According to GGA-PBEsol, monoclinic Ni$_7$PtGe$_2$Si$_6$ (Pm) (biaxial ε$_∥$ = -1.2%, (010) plane) has a calculated band gap of 0.0 eV.

According to HSE06@PBE, monoclinic In$_2$GaBN$_4$ (Cm) (6 GPa) has a calculated band gap of 1.4 eV.

At the GGA-PBE level, orthorhombic RuB$_4$ (Pnnm) (8 GPa) shows a V/N of 8 Å³ per atom.

At the GGA-PBEsol level, monoclinic In$_4$NPAs$_2$ (Cm) ((001) in-plane biaxial strain of +2.4%, no out-of-plane cell relaxation) shows an elastic strain energy of 11.81 meV/atom and an average in-plane stress (tensile positive) of 3.240 GPa.

According to DFT-LDA, CaNi5 (P6/mmm) has a magnetic moment of 0.0 μB/atom.

At the DFT-LDA level, tetragonal Pd$_3$Pt$_3$La$_2$ (P$\bar{4}$m2) (biaxial ε$_∥$ = +2%, (100) plane) shows a cell parameter along the c axis of 8.397 angstrom, a mass per unit volume of 13.70 g cm⁻³, an average nearest-neighbor distance of 2.910 angstrom, a shortest Pt–neighbor distance in the first coordination shell of 2.909 angstrom, a distance from Pt to its farthest first-shell neighbor of 2.986 angstrom and a strain perpendicular to the (100) plane of -2.437 %.

At the DFT-LDA level, orthorhombic Si$_4$C$_3$Ge (Pmm2) (6 GPa) shows a V/N of 12 Å³ per atom.

According to rigid-ion Morse (force field), orthorhombic tridymite (SiO2) (C2221) has a V/N of 15 Å³ per atom. As measured, it has a volume of 15.08 Å³/atom (diffraction).